Computed values

PET-OMAD-S (machine-learned potential) gives PtPdSi (No. 62) a ΔHf of -0.78 eV per atom.

r²SCAN predicts that Mg4Ta4FeRu3Ni4 (No. 215) has an atomic volume of 14.3 A^3/atom.

PBEsol gives PZO (No. 167) a ΔHf of -2.57 eV per atom.

When PbO (P4/nmm) is measured, the volume is 19.83 Å³/atom (295 K, diffraction). B1WC gives PbO (Amm2) an atomic volume of 23.9 A^3/atom.

BLYP gives MgRh4Al3 (Cmmm) (remark: doubtful: it includes the strain energy of another functional's geometry) a ΔHf of -0.99 eV per atom.

SevenNet-l3i5+D3(BJ) (machine-learned potential) gives Mg3ZnTi2Si2O12 (P1) a wavenumber of the lowest-lying optical phonon at the Brillouin zone centre (negative if imaginary) of 114.3 1/cm.

PBEsol predicts that LiBSe2 (No. 122) has a wavenumber of the lowest-lying optical phonon at the Brillouin zone centre (negative if imaginary) of 85.08 1/cm, an orientationally averaged electronic relative permittivity εr,∞ of 6.404 and a long-wavelength refractive index n∞ averaged over polarisation directions of 2.530.

In experiments on TiRu (Pm-3m), the volume is 14.42 Å³/atom (diffraction). PBEsol predicts that B2 TiRu (No. 221) has an atomic volume of 14.1 A^3/atom.

HSEsol gives Ga2Sb4N3P3 (No. 156) (in the Ga2Al4N3P3 lattice) a N(E) within ~0.4 eV of EF of 0.232 states/eV per atom.

HSE06 gives WTaTe4 (No. 35) a N(E) within ~0.2 eV of EF of 0.313 states/eV per atom.

CHGNet 0.3.0 (machine-learned potential) predicts that CuCr2IO6 (R3) has an atomic volume of 11.5 A^3/atom.

MACE-MPA-0 (machine-learned potential) gives Y6ScAlN8 (No. 10) (remark: without LO-TO splitting) a maximum zone-center phonon frequency (no LO-TO splitting) of 587 1/cm.

r²SCAN gives ZrTlAl2 (No. 123) a computed band gap of 0.00 eV.

r²SCAN+rVV10 gives NbSnTeS2Se (No. 8) a N(E) within ~0.4 eV of EF of 0.363 states/eV per atom.

SevenNet-0 (machine-learned potential) predicts that HfPdNiAl (P-6m2) has a wavenumber of the lowest-lying optical phonon at the Brillouin zone centre (negative if imaginary) of 70.10 1/cm.

HSE06 predicts that ilmenite-type zinc metastannate (uniaxial [0001] strain of -3%, laterally clamped) has a ⟨dNN⟩ of 2.022 Å, a shortest O–neighbor distance in the first coordination shell of 2.021 Å and a longest O bond length in the first coordination shell of 2.270 Å.

Measurements on In2Te3 (β, sphalerite, F-43m) find a density of 5.73 g/cm³. r²SCAN+D3(BJ) gives In2Te3 (P3m1) a density ρ of 5.534 g cm⁻³, a ⟨dNN⟩ of 2.783 Å, a cell length a of 4.475 Å, a c of 10.60 Å and a shortest In nearest-neighbor distance of 2.627 Å.

LDA predicts that Na3MoO4 (No. 121) has a largest local spin magnetic moment μ_spin of 0.600 μ_B.

optB88-vdW gives C5H5NTe3 (P-1) (at 4.5 GPa) (remark: doubtful: the gap is so narrow that the bands may be crossed or inverted) a computed minimum direct band gap of 0.262 eV.

TASK gives Hf3WCo2Ge3 (No. 38) a N(E) within ~0.2 eV of EF of 0.467 states/eV per atom.

HSE06 gives Na2AgTlF6 (No. 146) (ε_biax = -3% in the (11-20) plane, all other strains zero) (remark: doubtful) a harmonic average of the effective mass of holes over crystal directions of 6.879 m_0.

r²SCAN predicts that ordered AlTe0.5S0.5 (No. 123) (in the Hg2TeS lattice) has a N(E) within ~0.2 eV of EF of 0.358 states/eV per atom and an avg. Fermi velocity vF of 8.667 10⁵ m/s.

PBEsol+SOC predicts that vanadium dioxide (No. 60) has a N(E) within ~0.4 eV of EF of 0.482 states/eV per atom, a largest local spin magnetic moment μ_spin of 1.077 μ_B and a largest orbital moment magnitude on any atom of 0.031 μ_B.

PBEsol predicts that Ba4Ni (No. 43) (ε_biax = +2% in the (001) plane, all other strains zero) has a N(E) within ~0.2 eV of EF of 0.862 states/eV per atom, an E(ε) − E(0) of 3.227 meV/atom and a direction-averaged in-plane stress σip (positive for tension) of 0.564 GPa.

PBEsol gives Hg3Zn5S5Se3 (No. 156) (biaxially strained by +0.5% in the (0001) plane) an atomic volume of 22.8 A^3/atom.

PBEsol predicts that PtCuAl6 (No. 123) has an atomic volume of 15.0 A^3/atom.

r²SCAN predicts that TlSeO2F (No. 11) has an average distance from the Tl site to its 7 nearest neighbors of 2.941 Å.

In experiments on Si (Fd-3m), the volume is 20.02 Å³/atom (298 K, diffraction). OFR2 predicts that body-centered cubic silicon (No. 229) has an atomic volume of 14.4 A^3/atom.

HSE06 predicts that Hf3Zr3Ta2N2 (No. 69) (in the Zr3Ti3Ta2N2 lattice) has a computed band gap of 0.00 eV.

MACE-MPA-0 (machine-learned potential) predicts that Mn3Co4Pt3 (No. 156) (remark: without LO-TO splitting) has a maximum zone-center phonon frequency (no LO-TO splitting) of 267 1/cm.

CHGNet 0.3.0 (machine-learned potential) gives V3As2 (No. 83) (biaxially strained by -3% in the (110) plane) an E(ε) − E(0) of 7.193 meV/atom and a direction-averaged in-plane stress σip (positive for tension) of -2.556 GPa.

HSE06 predicts that MgHg2ZnTe4 (No. 160) (ordered, space group R3m, 10% unlike pairs) has a ΔHf of -0.54 eV per atom.